DFT results

AsCuGa2S2 in I-4m2, No. 119 was studied in r2SCAN, where its electron band mass equals 0.10 mₑ.

Ag2In2MgSr in P-3m1, No. 164 was studied in LDA, where its formation enthalpy equals -0.32 eV per atom.

GeLiRhZr in F-43m, No. 216 was studied in DD-RSH-CAM, where its calculated VBM–CBM gap equals 1.88 eV.

BaInN in P4/nmm, No. 129 was studied in r2SCAN+SOC, where its volume equals 24.0 A^3/atom.

FeRh2Ta in P4/mmm, No. 123 (on the lattice of TaRuRh2) was studied in r2SCAN, where its magnetic moment equals 0.64 μB/atom.

Within HSEsol, SrZnGa in P63/mmc (remark: doubtful: it relaxed to a cell whose proportions differ from the given one's by over 8%; without LO-TO splitting) is found to have a top zone-centre optical mode of 173 cm^-1.

Within EAM (force field), Ag2MgPd3 in P-3m1, No. 164 (remark: without LO-TO splitting) is found to have a top zone-centre optical mode of 334 cm^-1.

Within SevenNet-0 (machine-learned potential), Cu4GeSiTe6 in Cm, No. 8 is found to have a formation enthalpy of -0.12 eV per atom.

Within HSE06, Al3SbTe2 in C2/m, No. 12 is found to have an electronic DOS in a window of about ±0.4 eV centered on the Fermi energy of 0.250 states/eV per atom.

Within r2SCAN, Hf2InZr3 in P4/mmm, No. 123 is found to have a (ρλ)_c of 20.20 10⁻¹⁶ Ω m².

Within GFN1-xTB (tight binding), Ga5InP5Sb in P3m1, No. 156 (+2.4% biaxial strain in the (0001) plane) is found to have a volume of 24.6 A^3/atom.

Within LDA, TiP-type zirconium monoarsenide in P63/mmc, No. 194 (started as P63/mmc) is found to have a calculated VBM–CBM gap of 0.00 eV. Experiment gives ZrAs (P63/mmc) a band gap of 0 eV (metallic, no gap).

BiSb3Se6 in Pm was studied in PET-OMat-S+D3(BJ) (machine-learned potential), where its frequency of the lowest Γ-point optical mode (negative values denote imaginary frequencies) equals 49.02 cm^-1.

Within PBEsol, ordered CaSe0.25Te0.75 in Cmmm, No. 65 is found to have a reciprocal of the direction-averaged inverse hole effective mass of 0.330 mₑ, an isotropic shear modulus μ (Hill approximation) of 27.34 GPa, a modulus of elasticity (Hill average) of 67.64 GPa, a VRH Poisson's ratio of 0.237 and a longitudinal wave velocity of the polycrystalline aggregate of 4.269 km s⁻¹.

Within BEEF-vdW, Cu2GaP4Sn in I-4, No. 82 is found to have a volume of 20.7 A^3/atom.

Within PBEsol, BeZn4S3Te2 in R3m (-2% biaxial strain in the (10-10) plane) is found to have a frequency of the lowest Γ-point optical mode (negative values denote imaginary frequencies) of 29.88 cm^-1.

Within PBEsol, Al2As3Ga in P3m1, No. 156 is found to have a frequency of the lowest Γ-point optical mode (negative values denote imaginary frequencies) of 57.74 cm^-1, a lattice thermal conductivity (κ_xx + κ_yy + κ_zz)/3 at 300 K of 35.28 W/m-K, a basal-plane (⊥ c) lattice thermal conductivity at T = 300 K of 38.42 W/m-K, a c-axis component of the lattice thermal conductivity tensor at 300 K of 29.02 W/m-K and an average lattice thermal conductivity of the isotopically pure crystal at 300 K of 35.58 W/m-K.

N4NbRuTi2 in P3m1, No. 156 (on the lattice of NbMo2RuN4) was studied in HSE12s, where its calculated VBM–CBM gap equals 0.00 eV.

Within EAM (force field), CoFePd4Ta2 in Cmmm, No. 65 (remark: doubtful: it relaxed to a cell whose proportions differ from the given one's by over 8%; without LO-TO splitting) is found to have a top zone-centre optical mode of 240 cm^-1.

Within r2SCAN, Cd2MgS2Te in P3m1, No. 156 (+4.5% biaxial strain in the (0001) plane, other dimensions held) is found to have a calculated VBM–CBM gap of 0.72 eV.

Within PBEsol, AlNZr6 in R-3, No. 148 is found to have an electronic DOS in a window of about ±0.2 eV centered on the Fermi energy of 0.950 states/eV per atom, an isotropic shear modulus μ (Hill approximation) of 40.40 GPa, a modulus of elasticity (Hill average) of 108.4 GPa, a C11 of 173.3 GPa, a C12 of 83.69 GPa and a C13 of 76.74 GPa.

Within r2SCAN+rVV10, Fe2OsRuSi4Sr2 in C222, No. 21 (remark: not the ground state) is found to have a volume of 17.4 A^3/atom.

Within PBEsol, Ga3InPSb3 in P3m1, No. 156 (-1% uniaxial strain along [0001]) (remark: without LO-TO splitting) is found to have a top zone-centre optical mode of 337 cm^-1.

BaBiIO2 in I4mm, No. 107 (+6.75% shear strain between [100] and [001]) was studied in PBEsol (remark: without LO-TO splitting), where its top zone-centre optical mode equals 398 cm^-1.